At the PET-OMat-S (machine-learned potential) level, AlAs (-2% [111] uniaxial strain) shows a volume of 23.3 Å³/atom. As measured, unstrained AlAs (F-43m) has a volume of 22.67 Å³/atom (diffraction).

According to DFT-PBEsol, KO₃Br (R3m) ((0001) biaxial strain, ε = +3.6%) (remark: without LO-TO splitting) has a highest zone-center phonon of 769 cm-1.